We ran HSE06@PBE on SnSi5C6 in C2 (+0.8% biaxial strain in the (100) plane) and found that its calculated VBM–CBM gap is 2.32 eV.

We ran revPBE on Ca2CdGe in Fmmm (uniaxial strain ∥ [001]: +2%) and found that its DOS within ~0.2 eV of E_F is 0.365 states/eV per atom, its E_strain is 1.991 meV per atom and its longitudinal stress in uniaxial tension (+) or compression (−) is 1.119 GPa.

When a sheet of GaSbSeTe2 is calculated with DFT-HSE06, the calculated VBM–CBM gap is 1.27 eV.

We ran DFT (LDA) on Ag5NiSn2 in Pmm2 (at 6 GPa) and found that its longest Sn–neighbour distance in the first coordination sphere is 2.954 angstrom and its volume change is -4.196 %.

We ran DFT-PBE on Cr4Ga4Al13 in F-43m and found that its maximum local spin moment is 0.250 Bohr magnetons.

We ran LAK on PbSnSSe in R3m (+1.6% biaxial strain in the (0001) plane, other dimensions held) (remark: doubtful: it relaxed to a cell whose proportions differ from the given one's by over 8%) and found that its E_strain is 4.205 meV per atom and its average of the two in-plane principal stresses (tension taken as positive) is 1.370 GPa.

We ran DFT-HSE06 on Y2Sc5GaN8 in P4/mmm (-2% biaxial strain in the (001) plane) and found that its calculated VBM–CBM gap is 1.09 eV.

We ran DFT-PBEsol on In2SbAs in P3m1 and found that its calculated VBM–CBM gap is 0.00 eV. In experiments on InAs0.50Sb0.50 (alloy, zinc blende, F-43m), the band gap is 0.11 eV (film, 5 K, magneto-infrared transmission).